Crystal; Space group; Case; experimental value; Functional; Remark; Result
NiPtFe2; Pmm2; -1.5% biaxial strain in the (010) plane; -; r2SCAN meta-GGA; -; "D(E) averaged from about 0.2 eV below to about 0.2 eV above E_F 0.748 states/eV per atom; average band velocity magnitude at E_F 3.429 10⁵ m/s; spin polarization P close to the Fermi level -63.78 %; highest spin moment of any atom 3.008 μ_B"
CsCl-type InRh; Pm-3m; -; -; DFT (PBE); -; "D(E) averaged from about 0.2 eV below to about 0.2 eV above E_F 0.589 states/eV per atom; average band velocity magnitude at E_F 3.942 10⁵ m/s; polarization-averaged intraband plasma energy 4.800 eV; directionally averaged resistivity–mean free path product 12.38 10⁻¹⁶ Ω m²"
CdLi3; Fm-3m; -; -; revPBE; -; "D(E) averaged from about 0.2 eV below to about 0.2 eV above E_F 0.448 states/eV per atom; average band velocity magnitude at E_F 7.903 10⁵ m/s; stiffness matrix element C11 17.85 GPa; stiffness matrix element C12 20.53 GPa; stiffness matrix element C44 18.64 GPa"
Pb2Cu2Th; P4/nmm; on the lattice of ThCu2Sn2; -; DFT (PBEsol); -; D(E) averaged from about 0.2 eV below to about 0.2 eV above E_F 0.270 states/eV per atom
Co2Ru4WMo; P-6m2; -1% biaxial strain in the (0001) plane; -; DFT (PBE); -; "D(E) averaged from about 0.2 eV below to about 0.2 eV above E_F 1.121 states/eV per atom; spin polarization P close to the Fermi level 0.20 %; highest spin moment of any atom 1.319 μ_B; E(ε) − E(0) 4.599 meV per atom; average in-plane stress (σ_xx + σ_yy)/2 (tensile > 0) -5.239 GPa"
Sn3Si7; R3m; +1.5% biaxial strain in the (0001) plane, other dimensions held; -; DFT-LDA; -; "D(E) averaged from about 0.2 eV below to about 0.2 eV above E_F 0.033 states/eV per atom; E(ε) − E(0) 5.746 meV per atom; average in-plane stress (σ_xx + σ_yy)/2 (tensile > 0) 2.602 GPa"
fct FePt; -; -; ordered moment 2.8 μB (for Fe, by neutron diffraction, on a bulk sample); vdW-DF-C09; -; "D(E) averaged from about 0.2 eV below to about 0.2 eV above E_F 0.675 states/eV per atom; average band velocity magnitude at E_F 4.993 10⁵ m/s; spin polarization P close to the Fermi level -42.16 %; highest spin moment of any atom 2.910 μ_B"
NiCoAl2; P4/mmm; -; -; DFT (PBEsol); -; D(E) averaged from about 0.2 eV below to about 0.2 eV above E_F 0.572 states/eV per atom
NiCo2Pt; P3m1; -1.6% uniaxial strain along [1-100]; -; DFT (PBE); -; "D(E) averaged from about 0.2 eV below to about 0.2 eV above E_F 0.852 states/eV per atom; average band velocity magnitude at E_F 3.646 10⁵ m/s; spin polarization P close to the Fermi level -59.70 %; highest spin moment of any atom 1.810 μ_B"
Ba2BiVO6; P4/mmm; -; -; DFT (PBE); -; "D(E) averaged from about 0.2 eV below to about 0.2 eV above E_F 0.189 states/eV per atom; spin polarization P close to the Fermi level 55.06 %; highest spin moment of any atom 0.520 μ_B"
MnSnO3; R3c; -; -; DFT (PBE); doubtful; D(E) averaged from about 0.2 eV below to about 0.2 eV above E_F 0.073 states/eV per atom
BiSbSeTe2; Imm2; +2.25% uniaxial strain along [100]; -; PBE+D3(BJ); -; D(E) averaged from about 0.2 eV below to about 0.2 eV above E_F 0.608 states/eV per atom
Cd3Y; Fm-3m; -; -; r2SCAN meta-GGA; -; "D(E) averaged from about 0.2 eV below to about 0.2 eV above E_F 0.307 states/eV per atom; average band velocity magnitude at E_F 8.736 10⁵ m/s; shear modulus (VRH average) 25.27 GPa; Young's modulus (Voigt–Reuss–Hill average) 67.13 GPa; stiffness matrix element C11 83.09 GPa; stiffness matrix element C12 56.14 GPa"
VNbC2; R-3m; on the lattice of ZrVC2; -; r2SCAN meta-GGA; -; "D(E) averaged from about 0.2 eV below to about 0.2 eV above E_F 0.457 states/eV per atom; average band velocity magnitude at E_F 4.592 10⁵ m/s"
Ti4CN3; Cmmm; +2% biaxial strain in the (001) plane, other dimensions held; -; r²SCAN+rVV10; -; D(E) averaged from about 0.2 eV below to about 0.2 eV above E_F 0.368 states/eV per atom
bcc Cs; -; -; -; MS2; -; "D(E) averaged from about 0.2 eV below to about 0.2 eV above E_F 1.238 states/eV per atom; average band velocity magnitude at E_F 5.745 10⁵ m/s"